DFT results

r2SCAN meta-GGA predicts that rhombohedral Al₃PtCo₃Fe [R3̄m, rhombohedral] has a calculated band gap of 0.0 eV.
rev-vdW-DF2 gives chalcopyrite GaLiSe₂ a calculated band gap of 2.0 eV. Experimentally, it has a band gap of 3.4 eV (powder, optical band gap).
HSE06 hybrid DFT gives monoclinic Sc₃Pt₂Rb₃S₁₀ [Cm, monoclinic] a calculated band gap of 1.7 eV.
DFT (PBEsol) predicts that Mg13TlPb5 [P3m1] has a calculated band gap of 0.0 eV.
HSE06 hybrid DFT gives tetragonal BiBa₂At [I4₁/amd, tetragonal] a calculated band gap of 1.0 eV.
r2SCAN meta-GGA predicts that tetragonal Hg₂CaBa₃ [P4/mmm, tetragonal] has a calculated band gap of 0.0 eV.
r2SCAN meta-GGA gives Tl2ThF6 [P-62m] a calculated band gap of 4.2 eV.
r2SCAN meta-GGA gives rhombohedral Cd₃LiRbS₄ [R3m, rhombohedral] a calculated band gap of 1.8 eV.
HSE06 hybrid DFT predicts that IrTeI [P3m1] has a calculated band gap of 1.1 eV.
HSE06 hybrid DFT gives tetragonal Al₂TeSe₂ [I4₁md, tetragonal] a calculated band gap of 3.3 eV.
r2SCAN+rVV10 predicts that AuTe2Cl [Cmcm] has a calculated band gap of 0.1 eV.
r2SCANh predicts that orthorhombic Bi₃LiO₄Cl₂ [Amm2, orthorhombic] has a calculated band gap of 3.7 eV.
HSE06 hybrid DFT predicts that SrH2 [P63/mmc] has a calculated band gap of 2.2 eV.
r2SCAN+U predicts that NiCr2O4 [Imma] has a calculated band gap of 1.9 eV. Experimentally, NiCr2O4 (spinel, Fd-3m) has an optical gap of 1.8 eV (ceramic, 298 K, UV-Vis absorption).
r2SCAN+U gives FeRhO4 [Cmmm] a calculated band gap of 0.0 eV.
r2SCAN meta-GGA predicts that tetragonal FeMgRbCsF₆ [I4̄m2, tetragonal] has a calculated band gap of 1.4 eV.